First-principles data

Calculations on silver(I) sulfate in Ccce, no. 68 with DFT-HSE06 yield a theoretical energy band gap of 3.19 eV. When Ag2SO4 (orthorhombic, Fddd) is measured, the band gap is 3.86 eV (powder, 300 K, UV-vis-NIR diffuse reflectance).
With DFT-r2SCAN, we obtain for GeHg₃S₄Se in P1, no. 1 a volume of 25.6 Å³ per atom.